First-principles data

At the PBEsol0 level, SnO2 (Pbcn) (on the lattice of TiO2) shows a calculated VBM–CBM gap of 5.00 eV. Measurements on SnO2 (Pbcn) find a band gap of 3.74 eV (film, optical transmission).
According to DFT-LDA, orthorhombic strontium tin titanium oxide Sr2SnTiO6 (Amm2) has a calculated VBM–CBM gap of 2.27 eV.